Calculated properties

* tetragonal Hg2GeSiAs4 (space group I-4): r2SCAN+rVV10 ΔHf -0.01 eV atom⁻¹
* rhombohedral ZrNCl (space group R-3m): r2SCAN+rVV10 ΔHf -2.19 eV atom⁻¹
* cubic Ba2MgUO6 (space group Fm-3m): r2SCAN meta-GGA ΔHf -3.31 eV atom⁻¹ [lab value: formation enthalpy -3245.9 kJ/mol (perovskite type, 298.15 K, solution calorimetry)]
* CaTiO3 (space group Cmcm): r2SCAN meta-GGA ΔHf -3.44 eV atom⁻¹ [lab value: CaTiO3 (Pnma): formation enthalpy -1661 kJ/mol (298 K, Kubaschewski's thermochemical tables)]
* hexagonal Ca6CoN5 (space group P63/mcm): r2SCAN meta-GGA ΔHf -0.91 eV atom⁻¹
* hexagonal W2MoTe6 (space group P-6m2): r2SCAN+rVV10 ΔHf -0.15 eV atom⁻¹
* natisite-type Li2TiGeO5: r2SCAN meta-GGA ΔHf -2.53 eV atom⁻¹
* CuPt-ordered InGaP2 (space group R3m): r2SCAN meta-GGA ΔHf -0.41 eV atom⁻¹
* Ce2N2Se (space group P-3m1): r2SCAN meta-GGA ΔHf -1.90 eV atom⁻¹
* trigonal Sc2AlF9 (space group P-3m1): r2SCAN meta-GGA ΔHf -4.12 eV atom⁻¹
* pyrite-type RhSe2: r2SCAN meta-GGA ΔHf -0.46 eV atom⁻¹
* orthorhombic Y3ScO6 (space group Cmc21): r2SCAN meta-GGA ΔHf -3.81 eV atom⁻¹